DFT results

Calculations on monoclinic CrHf₂N₃ (space group C2/m) (ordered C2/m structure) with MACE-MPA-0 (machine-learned potential) yield a vt (polycrystal) of 2.742 km s⁻¹ and a Debye temperature from elastic constants of 414.7 K. Calculations on trigonal Ga₂Cr₂K₂O₇ (space group P3̄m1) with PBE+U yield a maximum site-projected spin moment of 2.910 μB. Calculations on cubic BaTiO3 (space group Pm-3m) with rigid-ion Morse (force field) yield a volume of 13 Å³ per atom. When BaTiO3 (Pm-3m) is measured, the volume is 12.86 Å³/atom (diffraction). Calculations on orthorhombic GaB₅N₄P₂ (space group Amm2) (at 4.5 gigapascals) with PBE+D3(BJ) yield a volume of 11 Å³ per atom. Calculations on trigonal GeSi₂ (space group P3̄m1) (ε_biax = +2% in the (0001) plane) with LDA (remark: without LO-TO splitting) yield a highest-frequency Γ mode without LO–TO splitting of 494 cm⁻¹. With PET-MAD-S 1.6 (machine-learned potential), we obtain for hexagonal Ni₆BSi₂ (space group P6̄2m) (+1.6% [0001] uniaxial strain, lateral dimensions fixed) an E_strain of 1.534 meV/atom and an applied uniaxial stress (σ > 0 for tension) of 3.018 GPa. Calculations on rhombohedral GaIn₂YO₆ (space group R3) (at the lattice parameters of BiIn₂GaO₆) with HSE06@PBE yield a computed smallest valence-to-conduction band gap at the same k-point of 3.370 eV. Calculations on IrNi5Cu2Al8 (space group Cmmm) (+2.4% uniaxial strain along [100]) with PET-OMat-S (machine-learned potential) yield a volume of 13 Å³ per atom. With LDA, we obtain for monoclinic OsSbS (space group P2₁/c) (+4.5% [100] uniaxial strain) a computed band gap of 1.0 eV. Experiment gives unstrained OsSbS (P21/c) a band gap of 1.2 eV (thermal gap, from data above 700 K, resistivity vs temperature). Calculations on trigonal ScGe₂SbTe₅ (space group P3m1) (ε_biax = +0.75% in the (0001) plane) with rev-vdW-DF2 yield a cell parameter a of 4.246 Å, a unit cell dimension c of 16.96 Å, a D_calc of 5.958 g/cm³, a mean nearest-neighbour (NN) spacing of 2.939 Å, a shortest Ge–neighbor distance in the first coordination shell of 2.916 Å and a longest Ge bond length in the first coordination shell of 3.109 Å. With GGA-PBE, we obtain for rhombohedral WTiCN (space group R3m) a ΔHf of -0.7 eV atom⁻¹. Calculations on orthorhombic Al₈Cu₃Ir (space group C222) (ε_biax = +3% in the (010) plane) with GGA-PBE yield a volume of 16 Å³ per atom. With PET-OMAD-S (machine-learned potential), we obtain for orthorhombic AlScY₂N₄ (space group Pmm2) (remark: without LO-TO splitting) a highest-frequency Γ mode without LO–TO splitting of 653 cm⁻¹. Calculations on a nanosheet of ordered AlTe₀.₅Se₀.₅ (biaxially strained in plane by -1%) with PBE0@PBE yield a computed band gap of 3.0 eV. Calculations on trigonal Ta₂CdBa₃O₉ (space group P3̄m1) with GGA-PBE yield an electron effective mass of 0.95 m_e. With MACE-MPA-0 (machine-learned potential), we obtain for NbAl5 (space group R-3c) a frequency of the lowest Γ-point optical mode (negative values denote imaginary frequencies) of 134.9 cm⁻¹.